Calculated properties

rigid-ion Morse (force field) run on ilmenite-type magnesium metastannate, at 3 GPa finished: average volume per atom = 11.2 A^3/atom
PBE+D3(BJ) run on Ca2PF in P-3m1 finished: average volume per atom = 22.1 A^3/atom
DFT (PBE) run on MnFe4 in I4/mmm, -2% biaxial strain in the (001) plane (remark: doubtful) finished: average volume per atom = 10.4 A^3/atom
PET-OMAD-S (machine-learned potential) run on InGaSb2 in P3m1 finished: average volume per atom = 31.5 A^3/atom
DFT (PBE) run on B3 aluminum arsenide finished: average volume per atom = 23.5 A^3/atom; vs experiment: volume 22.67 Å³/atom (diffraction)
DFT (PBE) run on ordered Si0.5Ge0.5 in Pmm2, +3% biaxial strain in the (001) plane finished: average volume per atom = 22.9 A^3/atom
DFT (PBEsol) run on GeBiSbS4 in I-4m2 finished: average volume per atom = 23.1 A^3/atom
DFT (PBE) run on high-temperature hexagonal cesium trichlorocuprate(II), at 3 GPa finished: average volume per atom = 24.5 A^3/atom; vs experiment: CsCuCl3 (P6122) at ambient pressure: volume 26.94 Å³/atom (diffraction)
EAM (force field) run on L12 Pd3Au, -2% biaxial strain in the (110) plane finished: average volume per atom = 15.1 A^3/atom
PET-OMat-S (machine-learned potential) run on La3CoBr3 in Pm-3m finished: average volume per atom = 31.3 A^3/atom
PET-OMat-S (machine-learned potential) run on ThGa in Pm-3m finished: average volume per atom = 25.5 A^3/atom; vs experiment: ThGa (Pnma): volume 25.58 Å³/atom (diffraction)
PBE+D3(BJ) run on InB5N6 in P-6m2 finished: average volume per atom = 11.4 A^3/atom
PET-MAD-S 1.6+D3(BJ) (machine-learned potential) run on ordered Ga0.875Al0.125P in P3m1, -3% biaxial strain in the (0001) plane finished: average volume per atom = 19.0 A^3/atom
r2SCAN meta-GGA run on elpasolite Cs2LiYCl6 in Fm-3m finished: average volume per atom = 28.9 A^3/atom; vs experiment: volume 28.82 Å³/atom (diffraction)
DFT (PBE) run on BaHfH6 in R-3m, at 3 GPa finished: average volume per atom = 8.9 A^3/atom
DFT (PBE) run on Nb5N6 in P63/mcm, -1.5% biaxial strain in the (10-10) plane finished: average volume per atom = 11.0 A^3/atom; vs experiment: unstrained Nb5N6 (P63/mcm): volume 11.02 Å³/atom (diffraction)